At the LDA (VWN) level, body-centered cubic niobium metal (at 2 GPa) shows a N(E) within ~0.2 eV of E$_F$ of 1.518 states/eV per atom and an average Fermi velocity of 5.657 10⁵ m/s.
At the GGA-PBEsol level, AgCu$_2$Sn (space group P$\bar{6}$m2, hexagonal) shows a N(E) within ~0.2 eV of E$_F$ of 0.409 states/eV per atom, an average Fermi velocity of 9.491 10⁵ m/s, a C$_{11}$ of 101.2 GPa, a C$_{12}$ of 109.0 GPa, a C$_{13}$ of 75.33 GPa and a C$_{33}$ of 154.4 GPa.
According to GGA-PBE, SrCd$_4$ (space group I4/mmm, tetragonal) has a N(E) within ~0.2 eV of E$_F$ of 0.521 states/eV per atom.
According to GGA-PBE, rocksalt hafnium mononitride has a N(E) within ~0.2 eV of E$_F$ of 0.306 states/eV per atom and an average Fermi velocity of 10.91 10⁵ m/s.
At the r²SCAN level, ZrRu3 (space group Pm-3m) shows a N(E) within ~0.2 eV of E$_F$ of 0.998 states/eV per atom, an average Fermi velocity of 5.091 10⁵ m/s, a Drude plasma energy ħω_p averaged over directions of 7.535 eV and an orientation-averaged ρλ product of 5.442 10⁻¹⁶ Ω m².
According to LDA, TiW$_3$ (space group Cmmm, orthorhombic) has a N(E) within ~0.2 eV of E$_F$ of 0.777 states/eV per atom and an average Fermi velocity of 4.711 10⁵ m/s.
At the r²SCAN level, HfNbC2 (space group I41/amd) (on the lattice of HfZrC2) shows a N(E) within ~0.2 eV of E$_F$ of 0.283 states/eV per atom.
At the GGA-PBEsol level, δ-TiH2 (space group Fm-3m) (at 2 GPa) shows a N(E) within ~0.2 eV of E$_F$ of 0.554 states/eV per atom, an average Fermi velocity of 1.969 10⁵ m/s, a Drude plasma energy ħω_p averaged over directions of 2.979 eV and an orientation-averaged ρλ product of 10.61 10⁻¹⁶ Ω m².
In the lab, Al (Fm-3m) shows a plasma energy of 14.76 eV (Drude fit to measurements, epsilon infinity taken as 1) and a product of resistivity and mean free path of 7.6 10⁻¹⁶ Ω m² (single crystal, by Fuchs' model, residual resistivity against thickness). According to PBE+D3(BJ), aluminum (Al) (space group Fm$\bar{3}$m, cubic) has a N(E) within ~0.2 eV of E$_F$ of 0.397 states/eV per atom, an average Fermi velocity of 14.26 10⁵ m/s, a Drude plasma energy ħω_p averaged over directions of 12.36 eV and an orientation-averaged ρλ product of 5.122 10⁻¹⁶ Ω m².
According to r²SCAN, MoGe (space group P$\bar{6}$m2, hexagonal) has a N(E) within ~0.2 eV of E$_F$ of 0.358 states/eV per atom, an average Fermi velocity of 4.338 10⁵ m/s, a Drude plasma energy ħω_p averaged over directions of 3.541 eV, an intraband plasma energy for polarisation parallel to the basal plane of 3.120 eV, a c-axis Drude plasma frequency of 4.259 eV and an orientation-averaged ρλ product of 19.31 10⁻¹⁶ Ω m².
In the lab, ZrN (Fm-3m) shows a plasma energy of 7.35 eV (film, 295 K, Drude-Lorentz fit to published optical spectra). At the r²SCAN level, rocksalt zirconium mononitride (space group Fm$\bar{3}$m, cubic) ([110] axis strained by +1.5%, remaining dimensions unchanged) shows a N(E) within ~0.2 eV of E$_F$ of 0.330 states/eV per atom, an average Fermi velocity of 10.24 10⁵ m/s, a Drude plasma energy ħω_p averaged over directions of 8.774 eV, an orientation-averaged ρλ product of 6.781 10⁻¹⁶ Ω m², an E(ε) − E(0) of 3.635 meV atom⁻¹ and an axial stress under uniaxial loading (tensile positive) of 6.429 GPa.
At the LDA level, TiRh$_2$In (space group Fm$\bar{3}$m, cubic) (in the TiCu$_2$In lattice) shows a N(E) within ~0.2 eV of E$_F$ of 0.848 states/eV per atom and an average Fermi velocity of 2.545 10⁵ m/s.
According to AM05, TiNbCP (space group P4/mmm, tetragonal) has a N(E) within ~0.2 eV of E$_F$ of 0.489 states/eV per atom and an average Fermi velocity of 6.010 10⁵ m/s.
At the r²SCAN level, NiAs-type nickel(II) telluride (space group P6$_3$/mmc, hexagonal) shows a N(E) within ~0.2 eV of E$_F$ of 0.608 states/eV per atom, an average Fermi velocity of 4.851 10⁵ m/s, a Voigt–Reuss–Hill shear modulus of 34.37 GPa, an isotropic Young's modulus in the Voigt–Reuss–Hill (VRH) scheme of 93.08 GPa, a C$_{11}$ of 168.5 GPa and a C$_{12}$ of 93.61 GPa.
In the lab, CuAl (body-centred orthorhombic) shows a Young's modulus of 138 GPa. At the GGA-PBEsol level, CuAl (space group P$\bar{6}$m2, hexagonal) shows a N(E) within ~0.2 eV of E$_F$ of 0.232 states/eV per atom, an average Fermi velocity of 8.346 10⁵ m/s, a Voigt–Reuss–Hill shear modulus of 52.74 GPa, an isotropic Young's modulus in the Voigt–Reuss–Hill (VRH) scheme of 138.3 GPa, a C$_{11}$ of 175.7 GPa and a C$_{12}$ of 87.73 GPa.
At the SCAN level, AlB2-type NbB2 (space group P6/mmm) shows a N(E) within ~0.2 eV of E$_F$ of 0.329 states/eV per atom and an average Fermi velocity of 8.591 10⁵ m/s.